DD-PBE0 predicts that post-perovskite MgGeO₃ has a calculated minimum vertical band gap of 5.643 eV. Measurements on MgGeO3 (Pbca) find an optical gap of 5.68 eV (polycrystal, 295 K, diffuse reflectance).
r2SCAN predicts that monoclinic GaIn₄N₂As₃ (Cm, No. 8) has an E_f of -0.1 eV per atom.